Task: estimate the r²SCAN result for SrV2O5 in Pmmn.
Answer: ΔHf -2.93 eV per atom

Task: estimate the r²SCAN result for hexagonal CoIn in P6/mmm, No. 191.
Answer: ΔHf 0.02 eV per atom

Q: What does r²SCAN+rVV10 give for LiPrIn2 in Cmcm?
A: The ΔHf is -0.56 eV per atom.

Measurements on AlAsO4 (P3121) find a formation enthalpy of -1431.1 kJ/mol (298.15 K).
Q: What does r²SCAN+rVV10 give for trigonal AlAsO₄ in P3₁21, No. 152?
A: The ΔHf is -2.21 eV per atom.

Task: estimate the r²SCAN result for monoclinic Hg₃SeS₂ in Cc, No. 9.
Answer: ΔHf -0.22 eV per atom

Q: What does r²SCAN give for μ-Nb6Co7 in R-3m?
A: The ΔHf is -0.08 eV per atom.

Q: What does GGA-PBEsol give for trigonal Hf₂TaMn₃ in P-3m1, No. 164?
A: The ΔHf is -0.14 eV per atom.

Q: What does r²SCAN give for BaGa2As2O7 in R32?
A: The ΔHf is -2.02 eV per atom.

Q: What does r²SCAN give for tetragonal MoPd₇ in P4/mmm, No. 123?
A: The ΔHf is -0.08 eV per atom.

Q: What does r²SCAN+rVV10 give for hexagonal LiNbO₂ in P6₃/mmc, No. 194?
A: The ΔHf is -2.67 eV per atom.

Task: estimate the HSE result for tetragonal ZnBeO₂ in I-42d, No. 122.
Answer: ΔHf -2.15 eV per atom

Q: What does r²SCAN+rVV10 give for tetragonal CsI₂F in P4/mmm, No. 123?
A: The ΔHf is -1.48 eV per atom.

Q: What does r²SCAN give for rhombohedral Bi₆VO₁₂ in R-3, No. 148?
A: The ΔHf is -1.43 eV per atom.

Task: estimate the HSE result for tetragonal CaMg₁₄ZnO₁₆ in I4/mmm, No. 139.
Answer: ΔHf -2.69 eV per atom

Task: estimate the r²SCAN+rVV10 result for LuYO2(O2) in Cm.
Answer: ΔHf -3.28 eV per atom

Q: What does r²SCAN give for Bi3Te2Se in P-3m1?
A: The ΔHf is -0.28 eV per atom.

Task: estimate the r²SCAN result for hexagonal GdZnGa in P6₃/mmc, No. 194.
Answer: ΔHf -0.61 eV per atom

Q: What does HSE06+D3 give for tetragonal AgIn₂AsTe₂ in I-4m2, No. 119?
A: The ΔHf is -0.28 eV per atom.

Q: What does r²SCAN give for hexagonal Zr₅Pb₃Si in P6₃/mcm, No. 193?
A: The ΔHf is -0.57 eV per atom.

Task: estimate the r²SCAN result for tetragonal Sc₄Ag₃Ga in P4/mmm, No. 123.
Answer: ΔHf -0.37 eV per atom

Q: What does r²SCAN+rVV10 give for rhombohedral HgAsP in R3m, No. 160?
A: The ΔHf is 0.06 eV per atom.

Task: estimate the r²SCAN+rVV10 result for tetragonal AgZn₂GaS₄ in I-42m, No. 121.
Answer: ΔHf -0.79 eV per atom

Q: What does r²SCAN+U+rVV10 give for trigonal FeZrCl₆ in P-31c, No. 163?
A: The ΔHf is -1.76 eV per atom.

In the lab, SrCeO3 (Pnma) shows a formation enthalpy of -1687 kJ/mol (298.15 K, solution calorimetry in HCl + KI).
Q: What does r²SCAN give for SrCeO3 in Pnma?
A: The ΔHf is -3.43 eV per atom.